formula, symmetry, case, functional, remark, highest Γ-point phonon frequency [cm⁻¹], experimental value
orthorhombic titanium monosilicide, No. 65, "+3% (001) biaxial strain, out-of-plane dimension fixed", DFT (PBEsol), without LO-TO splitting, 340, -
rock-salt PbTe, Fm-3m, -, revTPSS, without LO-TO splitting, 46, "highest zone-centre phonon = 31.46 cm⁻¹ (rocksalt, 296 K, inelastic neutron scattering)"